Computed values

formula	space group	functional	calculated band-gap energy [eV]	experimental value
Ba1 F8 Sb2	C2/m, No. 12	r2SCAN+rVV10	4.8	-
Hf1 Ir7	Fm-3m, No. 225	r2SCAN	0.0	-
Sr3Al2As4	C2/c	HSE06	1.8	-
Au8 Ge1 Zn2	Cm, No. 8	HSE06	0.0	-
Cu9 La1 Ni2	I41/amd, No. 141	r2SCAN	0.0	-
Cl1 Cu6 In1 O8	Fm-3m, No. 225	HSE06	0.0	-
Cr1 F5 Sr1	C2/c, No. 15	HSE06	5.1	-
FrSbCl4	C2/m	HSE06	4.4	-
ordered Sn0.5Ge0.5Se	Pmn21, No. 31	HSE06	1.0	-
Ag1 Ba2 O6 Os1	I4/m, No. 87	HSE06	1.2	-
Ca5 Ga6	Cmmm, No. 65	r2SCAN	0.0	-
K2TeBr6	P4/mnc	r2SCAN+rVV10	2.3	K2TeBr6 (P21/c): optical gap = 2.17 eV (optical)